1. monoclinic Hg4SeS3 in Pm, gap: HSE06, wavelength: 589, thickness: 500: an independent-particle absorption spectrum with spin-orbit coupling (PBE, with HSE06's shift) calculated blueshift of the optical absorption onset from the electronic band gap, spin–orbit effects included 0.63 eV, spread of the absorption onset energy E_onset between polarisations (with SOC) 0.13 eV, α at 589 nm with spin–orbit interaction 0.00 per μm, solar cell efficiency limit η_max at 500 nm absorber thickness including spin-orbit interaction 5.9 %, refractive index n at 589 nm (with SOC) 2.94, birefringence at 589 nm with SOC 0.567
2. Rb2AuTl in Cmcm: DFT-HSE06 net magnetization 0.0 μ_B/atom
3. Y2NCl3 in C2/c: DFT-PBE average volume per atom 22 Å³ per atom [lab value: Y2NCl3 (C2/m): volume = 21.86 Å³/atom (diffraction)]
4. KCoF3 in I4/mcm: DFT-r2SCAN net magnetization 0.0 μ_B/atom
5. trigonal CaFe2Cl6 in P-31m: DFT-r2SCAN ρ 2.91 g/cm3, signed distance to the hull of all other phases (positive above) 16 meV per atom, cohesive energy Ec 3.76 eV/atom
6. hexagonal CsVBr3 in P6_3/mmc, element: V: r²SCAN+U (U by linear response) energy gap Eg in r2SCAN+U (Hubbard parameter computed with the same functional, without V) 5.36 eV
7. monoclinic CaDyScSe4 in P2/m: r²SCAN+rVV10 (remark: 4f moments left out) net magnetization 0.0 μ_B/atom
8. tetragonal CsLiWS4 in I-4: DFT-HSE06 calculated E_gap 2.9 eV
9. rhombohedral NaZn4Sb3 in R-3m: DFT-PBE ρ 5.30 g/cm3, signed distance to the hull of all other phases (positive above) 24 meV per atom, cohesive energy Ec 1.81 eV/atom, DOS at EF 0.16 per eV per atom
10. cubic ScTi3CN3 in Pm-3m: DFT-r2SCAN modulus of elasticity in shear 204 GPa, modulus of elasticity 487 GPa
11. tetragonal BaSrS2 in P4/nmm: r²SCAN+rVV10 ρ 3.99 g/cm3, signed distance to the hull of all other phases (positive above) 25 meV per atom, cohesive energy Ec 5.02 eV/atom
12. trigonal Re2SiN3 in P-3m1: DFT-r2SCAN E_f -0.3 eV/atom